Simulation summary

In experiments on Gd2ZnTiO6 (P21/c), the band gap is 3.8 eV (powder, diffuse reflectance). double perovskite Gd2ZnTiO6 was studied in HSE, where its calculated VBM–CBM gap equals 4.80 eV.
KCeZnSe3 in Cmcm, No. 63 was studied in HSE, where its calculated VBM–CBM gap equals 3.05 eV.
(O2)RuF5 in Immm was studied in HSE, where its calculated VBM–CBM gap equals 0.08 eV.
Within HSE, Cs3LaPu2S6 in C2/m is found to have a calculated VBM–CBM gap of 2.00 eV.
RbCaPS4 in P21/m was studied in HSE, where its calculated VBM–CBM gap equals 3.77 eV.
TiNiZn3 in Pm-3m, No. 221 was studied in r²SCAN, where its calculated VBM–CBM gap equals 0.00 eV.
silver(II) fluorosulfate (AgS2O6F2) in P-1, No. 2 was studied in HSE, where its calculated VBM–CBM gap equals 2.21 eV.
LiThNSe in R-3m, No. 166 was studied in r²SCAN, where its calculated VBM–CBM gap equals 2.06 eV.
KAgReCl6 in P-31c, No. 163 was studied in HSE, where its calculated VBM–CBM gap equals 2.87 eV.
CsPm(SO4)2 in P-3 was studied in r²SCAN (remark: 4f levels left out), where its calculated VBM–CBM gap equals 6.12 eV.
Within r2SCAN+rVV10, CsICl3 in I4/mmm, No. 139 is found to have a calculated VBM–CBM gap of 1.85 eV.
Within r2SCAN+U+rVV10, NaCu2HfCl8 in P-1, No. 2 is found to have a calculated VBM–CBM gap of 0.37 eV.
CsBeGaI4 in P21/m was studied in r2SCAN+rVV10, where its calculated VBM–CBM gap equals 3.24 eV.
LaInIrO6 in P-31c, No. 163 was studied in HSE, where its calculated VBM–CBM gap equals 1.85 eV.
Within HSE, Al2Si2O7 in C2/c, No. 15 is found to have a calculated VBM–CBM gap of 7.19 eV.
MnRhSn4 in I422 was studied in r²SCAN, where its calculated VBM–CBM gap equals 0.00 eV.